Computed values

Compound  Symmetry  Functional  Remark  Result  measured
Tm2CdS4  Fd-3m  vdW-DF3-opt2  -  unit-cell parameter a 11.079 Å  a = 11.1 Å (spinel)
hexagonal close-packed lutetium  -  LAK  -  unit-cell parameter a 3.520 Å; c lattice constant 5.695 Å  a = 3.505, c = 5.553 Å (hexagonal)
CoPt3  Pm-3m  r2SCAN+D3  -  unit-cell parameter a 3.852 Å  a = 3.831 Å (Cu3Au (L1_2) type, ordered at 700 C)
cotunnite-type tin(II) chloride  Pnma, No. 62  vdW-DF-cx  -  unit-cell parameter a 7.652 Å; length of lattice vector b 4.351 Å; c lattice constant 9.149 Å  a = 7.793, b = 4.43, c = 9.207 Å (diffraction, on the paper's own axes)
Ru$_2$TiSi  Fm$\bar{3}$m, No. 225  HSEsol  -  unit-cell parameter a 5.900 Å  a = 5.96 Å (L2_1, powder, XRD Rietveld refinement)
rocksalt europium(II) oxide  -  HSE06+D3  -  unit-cell parameter a 5.050 Å  a = 5.14 Å (NaCl type, 298 K)
Zn$_4$Si$_2$O$_7$(OH)$_2$·H$_2$O  Imm2, No. 44  BEEF-vdW  -  unit-cell parameter a 8.577 Å; length of lattice vector b 10.841 Å; c lattice constant 5.219 Å  a = 8.366, b = 10.714, c = 5.113 Å (70 K, diffraction, on the paper's own axes)
Mg2GeSe4  Pnma  r2SCAN-L  -  unit-cell parameter a 13.464 Å; length of lattice vector b 7.822 Å; c lattice constant 6.331 Å  -
Na$_2$MnGe$_2$Se$_6$  I4/mcm, No. 140  HSE  -  unit-cell parameter a 8.060 Å; c lattice constant 19.164 Å  a = 7.772, c = 19.077 Å (153 K, diffraction)
CsCl-type ScIr  -  revPBE  -  unit-cell parameter a 3.245 Å  a = 3.205 Å (CsCl type)
Pd2In3  P-3m1  r²SCAN  -  unit-cell parameter a 4.555 Å; c lattice constant 5.581 Å  a = 4.52, c = 5.49 Å (D5_13)
LiCu$_3$TiS$_4$  P$\bar{4}$3m, No. 215  r2SCAN0  -  unit-cell parameter a 5.498 Å  a = 5.506 Å (single crystal, 293 K, single-crystal X-ray diffraction)
YIG  Ia$\bar{3}$d, No. 230  r2SCAN+rVV10  -  unit-cell parameter a 12.317 Å  a = 12.376 Å
chalcopyrite cadmium germanium arsenide  -  vdW-DF3-opt2  -  unit-cell parameter a 6.002 Å; c lattice constant 11.370 Å  a = 5.943, c = 11.217 Å (chalcopyrite, 298 K)
alpha-pentatantalum trisilicide  -  rev-vdW-DF2  -  unit-cell parameter a 6.534 Å; c lattice constant 11.879 Å  a = 9.88, c = 5.06 Å (β, W5Si3 type)
alpha-gallium trifluoride  -  optB88-vdW  -  unit-cell parameter a 4.911 Å; c lattice constant 13.290 Å  a = 5, c = 12.97 Å (VF3 type)
Th$_2$Se$_5$  Pbcn, No. 60  B3LYP  -  unit-cell parameter a 8.161 Å; length of lattice vector b 10.833 Å; c lattice constant 8.169 Å  a = 7.922, b = 10.716, c = 7.938 Å (diffraction, on the paper's own axes)
Magnéli phase V$_5$O$_9$  P$\bar{1}$, No. 2  LAK  -  unit-cell parameter a 5.536 Å; length of lattice vector b 7.010 Å; c lattice constant 8.454 Å; α 70.31 deg; crystallographic angle β 74.85 deg; interaxial angle gamma 71.50 deg  a = 5.47 Å (four-circle X-ray diffraction, on the paper's own axes)
Zn$_3$In$_2$S$_6$  P3m1, No. 156  PBE+D3  -  unit-cell parameter a 3.863 Å; c lattice constant 18.154 Å  a = 3.87, c = 18.9 Å (X-ray diffraction)
GdAg$_2$  I4/mmm, No. 139  optB86b-vdW  -  unit-cell parameter a 3.731 Å; c lattice constant 9.294 Å  a = 3.728, c = 9.296 Å (MoSi2 type, X-ray diffraction)
pyrite FeS2  Pa-3  GGA-PBEsol  -  unit-cell parameter a 5.323 Å  a = 5.4 Å (pyrite)
triclinic copper(II) tungstate  -  RPBE  it relaxed far from the starting structure  unit-cell parameter a 5.280 Å; length of lattice vector b 4.958 Å; c lattice constant 6.695 Å; α 83.08 deg; crystallographic angle β 70.69 deg; interaxial angle gamma 80.78 deg  a = 4.709, b = 5.845, c = 4.884 Å (triclinic cuproscheelite, powder x-ray diffraction, on the paper's own axes)
B33 ZrPd  -  RPBE  -  unit-cell parameter a 3.398 Å; length of lattice vector b 10.491 Å; c lattice constant 4.415 Å  -
Bi$_3$O$_4$Cl  C2/c, No. 15  HSEsol  -  unit-cell parameter a 19.142 Å; length of lattice vector b 5.628 Å; c lattice constant 5.666 Å; crystallographic angle β 105.61 deg  -